DFT results

LDA predicts that trigonal IrRbS2 (space group P-3m1) (remark: without LO-TO splitting) has a highest Γ-point phonon frequency of 351 1/cm.

r²SCAN+D3(BJ) gives triclinic C18H10S4 (space group P-1) a CBM effective mass of 0.78 mₑ.

Experimentally, Fe2Zr (Fd-3m) has a saturation moment per atom of 1.04 μB (cubic Laves, polycrystal, 4.2 K, saturation magnetization). r²SCAN+SOC gives C15 Fe2Zr (space group Fd-3m) a net spin moment of 1.19 μB per atom.

PBEsol predicts that triclinic GaCsBr6 (space group P1) (remark: doubtful) has a CBM effective mass of 1.84 mₑ.

GFN1-xTB (tight binding) gives Mo4S5Se2Te (space group P3m1) (remark: doubtful: it relaxed to a cell whose proportions differ from the given one's by over 8%) a mean atomic volume of 18.5 Å^3/atom.

r2SCAN gives tetragonal AlCu3Ir4 (space group I4/mmm) a mean atomic volume of 13.0 Å^3/atom.

PET-OMat-S (machine-learned potential) gives rhombohedral ordered Sn0.4Ge0.6 (space group R3m) a bulk modulus of 46 GPa.

Experiment gives KMnCl3 (α, Pnma) an ordered moment of 4.6 μB (for Mn). r2SCAN gives cubic KMnCl3 (potassium manganese trichloride) (space group Pm-3m) a hole conductivity effective mass (directional harmonic mean) of 1.252 mₑ and a largest atomic spin magnetic moment of 4.484 μB.

BLYP+U+SOC gives cubic DyMg3 (space group Fm-3m) (remark: not the ground state) a calculated VBM–CBM gap of 0.00 eV.

HSE06 predicts that Cs2TaOBr5 (space group I4mm) (at 6 GPa) has a volumetric change of -24.79 %.

When unstrained GaP0.6As0.4 (alloy, F-43m) is measured, the band gap is 2.1 eV (300 K). HSE06 predicts that monoclinic ordered GaP0.6As0.4 (space group C2) (+3.38% shear deformation between [010] and [001]) has a calculated VBM–CBM gap of 1.82 eV.

HSE06 predicts that Ti4PAsSb2 (space group P2/m) has a DOS within ~0.2 eV of EF of 0.429 states/eV per atom.